First-principles data

Experiment gives CdCsCl3 (Pm-3m) a volume of 28.12 Å³/atom (diffraction). Calculations on cubic perovskite CdCsCl$_{3}$ with DFT (LDA) yield a mean atomic volume of 26.6 Å³/atom.
With DFT-PBEsol, we obtain for CoIr$_{3}$ intermetallic (space group #221) a mean atomic volume of 13.2 Å³/atom.
With PBE+D3(BJ), we obtain for a sheet of NbSSe (space group R3m) (1 layer) a cleavage energy of 0.59 J/m2.
With optB86b-vdW, we obtain for the (11-20) surface of GaAlNP (space group P3m1) (3.5 Å film) a VBM depth below vacuum of 5.67 eV.
With AM05, we obtain for a silicon-on-gallium substitution in indium gallium sulfide (InGaS$_{3}$) (space group #161) (1 in every 8 substituted) (remark: doubtful: it includes the strain energy of another functional's geometry) a ΔE$_{sub}$ of 0.59 eV.
Calculations on the (11-20) surface plane of InBiAsSb (space group #160) (film thickness 6.2 Å) with DFT-PBE yield a surface energy γ of 0.31 J/m2.
Calculations on the (10-10) surface plane of copper indium aluminum oxide (Cu$_{2}$InAlO$_{4}$) (space group #164) (film thickness 13.3 Å) with DFT-HSE06 yield a VBM depth below vacuum of 5.63 eV.
With MS2, we obtain for WMoIrCo2Cu3 (space group Pm) (remark: doubtful: it includes the strain energy of another functional's geometry) a formation energy of 0.17 eV/atom.
With DFT-PBEsol, we obtain for the (111) surface plane of lanthanum boride (LaB$_{6}$) (space group #221) (film thickness 9.5 Å) a surface energy γ of 1.78 J/m2.
As measured, LiI (Fm-3m) has an ionisation energy of 7.3 eV (photoemission threshold). With DFT (LDA), we obtain for the (001) surface plane of rock-salt LiI (film thickness 8.9 Å) a VBM depth below vacuum of 6.19 eV.
Calculations on Al$_{5}$PAs$_{3}$Sb (space group #160) with DFT (LDA) yield a bulk modulus B of 72 GPa.
Calculations on Al substituting for Zn (site 2 of 2) in HgCdZn2S4 (space group P3m1) (1 in 8) with SevenNet-0+D3(BJ) (machine-learned potential) yield a ΔE$_{sub}$ of -0.72 eV.
When the (10-10) surface of SiO2 (P3221) is measured, the surface energy is 1.03 J/m² (quartz, single crystal, (10-10) face, fracture surface energy, may include dissipation, double cantilever beam cleavage). Calculations on the (10-10) surface plane of α-quartz SiO$_{2}$ (space group #154) (film thickness 7.1 Å) with BKS (force field) (remark: doubtful: the cell's symmetry or starting geometry may have kept it from a lower structure) yield a surface energy γ of 3.21 J/m2.
With MACE-MPA-0 (machine-learned potential), we obtain for a neutral oxygen vacancy defect (next to 4 Ge) in SnGeO$_{2}$ (space group #129) (32-atom supercell, elemental reference states) (remark: doubtful: it includes the strain energy of another functional's geometry) an E$_{form}$ of 3.26 eV.
Calculations on rhombohedral Sb (space group #166) with DFT-PBE (remark: doubtful) yield a mean density of states in a window of roughly ±0.2 eV centred on E$_{F}$ of 0.067 states/eV per atom.
Calculations on a thin (0001)-oriented layer of Y (thickness ~11 Å, Hf replacing the outermost Y atoms) with DFT-PBEsol yield a mean nearest-neighbor separation of 3.155 Å, a distance between the outermost atomic planes of 7.818 Å and a substituent–host nearest-neighbor distance in the film of 3.155 Å.